PdH (F-43m) | linear response in PBEsol | λe-ph 0.34
AuKTe (#51) | r2SCAN+rVV10 | atomic volume 34.8 Å³ per atom [observed: AuKTe (P63/mmc): volume 30.36 Å³/atom (diffraction)]
Li₄O₅Tc (#87) | r²SCAN | crystal density 4.03 g cm⁻³ | E_compound − E_competing phases 24 meV/atom | cohesive energy per atom 4.65 eV/atom | DOS at EF 0.14 per eV per atom
BeBrCl (Cmmm) | HSE06 | theoretical minimum vertical gap between the valence and conduction bands 5.49 eV
double perovskite barium indium niobate | r²SCAN | r2SCAN electronic dielectric constant 4.53
Pd₃SrTl₂ (#183) | r²SCAN | net spin moment 0.00 μB/atom
Cl₃H₃MgS (#160) | r²SCAN | atomic volume 16.4 Å³ per atom
rock-salt InN (Fm-3m) | r²SCAN | atomic volume 12.6 Å³ per atom [observed: InN (P63mc): volume 15.39 Å³/atom (diffraction)]